DFT results

1. cubic Rb$_3$SbSe$_3$ [#198]: diffusion Monte Carlo on cohesion (with LDA's fixed nodes) cohesive energy E$_{coh}$ from diffusion quantum Monte Carlo 2.99 eV/atom
2. SrV4O8 [C2/m]: r²SCAN+U (remark: not an altermagnet) current spin polarization along the optimal direction 0.00 %, max. AM spin splitting 0.00 eV, average altermagnetic (AM) splitting of opposite-spin bands 0.000 eV
3. tetragonal Sm$_3$Mg$_2$Al [#123]: r2SCAN density ρ 5.33 g/cc, DOS at the Fermi level 0.60 per eV per atom
4. monoclinic Ba$_4$FeNbO$_8$ [#14], (1 0 0) facet: r2SCAN E$_{surf}$ 0.62 J/m^2
5. Ruddlesden-Popper Sr$_4$Fe$_3$O$_{10}$: r2SCAN bulk modulus K 145 GPa
6. clinohedrite (CaZnSiO$_4$·H$_2$O): r²SCAN+rVV10 density ρ 3.39 g/cc, signed distance to the hull of all other phases (positive above) -9 meV atom⁻¹, crystal binding energy relative to isolated atoms 5.09 eV/atom; vs experiment: density = 3.33 g/cm³ (clinohedrite, measured specific gravity)
7. Sr3Al2O6 [R-3]: r2SCAN computed energy gap 3.97 eV; vs experiment: Sr3Al2O6 (Pa-3): band gap = 6.3 eV
8. monoclinic Mn$_2$Fe$_3$Ga$_3$ [#12]: r2SCAN computed energy gap 0.00 eV
9. EuGe2-type calcium disilicide, (10-11) facet: r2SCAN work function Φ 3.58 eV
10. Y3O [R-3c]: r2SCAN density ρ 5.03 g/cc, signed distance to the hull of all other phases (positive above) 99 meV atom⁻¹, crystal binding energy relative to isolated atoms 5.32 eV/atom, DOS at the Fermi level 0.81 per eV per atom
11. cubic ScNi$_3$ [#221], (2 2 1) facet: r2SCAN E$_{surf}$ 2.12 J/m^2
12. triclinic Y$_2$Te$_5$O$_{13}$ [#2]: r²SCAN+U computed energy gap 3.49 eV
13. tetragonal Zr$_2$Ir [#140], (3 1 0) facet: r2SCAN work function Φ 3.58 eV
14. CsMgI3 [P63/mmc]: r2SCAN net magnetization 0.00 μB per atom
15. orthorhombic LiCaN [#62]: r²SCAN+rVV10, under hydrostatic pressure hydrostatic bulk modulus 77 GPa
16. monoclinic Hg$_3$TeSe$_2$ [#9]: r²SCAN+rVV10 net magnetization 0.00 μB per atom
17. GaMoF6 [R-3]: r²SCAN+U (remark: the magnetic order is undecided) net magnetization 0.38 μB per atom
18. triclinic C$_{11}$H$_{15}$BF$_2$ [#2], (1 0 2) facet: r²SCAN+rVV10 E$_{surf}$ 0.14 J/m^2
19. orthorhombic K$_3$Fe$_2$Se$_4$ [#62]: r²SCAN+rVV10 average volume per atom 27.4 Å3/atom; vs experiment: volume = 28.14 Å³/atom (diffraction)
20. cryolite-type Na$_3$ScCl$_6$, (1 1 -1) facet: r2SCAN E$_{surf}$ 0.25 J/m^2
21. Zn3SeS2 [Cc]: r2SCAN net magnetization 0.00 μB per atom
22. Pt5InSi [P4/mmm], (111) surface: r2SCAN E$_{surf}$ 1.71 J/m^2
23. tetragonal Mo5Si3 [I4/mcm]: the RPA on the bulk modulus (on r²SCAN's orbitals) bulk modulus in the random-phase approximation 245 GPa; vs experiment: bulk modulus = 242 GPa (single crystal, average of single-crystal elastic constants)
24. Cs4Pd(PO4)2 [P-1]: HSE06 formation energy from the elements -2.09 eV/atom
25. NaB3S5 [P1]: r²SCAN+rVV10 shear elastic modulus 17 GPa, E-modulus 44 GPa
26. L10 TiGa, (1 0 0) facet: r2SCAN work function Φ 4.49 eV
27. rhombohedral Fe$_3$Pb$_2$ [#166]: r2SCAN formation energy from the elements 0.29 eV/atom
28. orthorhombic Sc$_2$Mg [#63]: r2SCAN density ρ 2.64 g/cc, signed distance to the hull of all other phases (positive above) 6 meV atom⁻¹, crystal binding energy relative to isolated atoms 3.28 eV/atom, DOS at the Fermi level 0.88 per eV per atom
29. orthorhombic Ti$_5$Sn [#65], (1 0 0) facet: r2SCAN work function Φ 3.95 eV
30. tetragonal Ag$_2$GaBS$_4$ [#82]: G0W0 with spin-orbit coupling computed energy gap 2.87 eV
31. Rh2CrSn [I4/mmm]: r2SCAN highest magnetic moment on any atom 3.11 μ_B, J$_s$ 0.00 T, abs((N_↑ − N_↓)/(N_↑ + N_↓)) at E$_F$ 0.00 %, energy advantage of parallel spin alignment over the best alternative arrangement -123 meV per magnetic atom
32. Rb2LiSbCl6 [Fm-3m], gap: G0W0, wavelength: 589, thickness: 500: r²SCAN with independent particles and G0W0's gap, where absorption reaches 1 per μm (remark: by direct transitions alone, 0.39 eV above the indirect gap) absorption onset (α = 1 μm⁻¹) 5.44 eV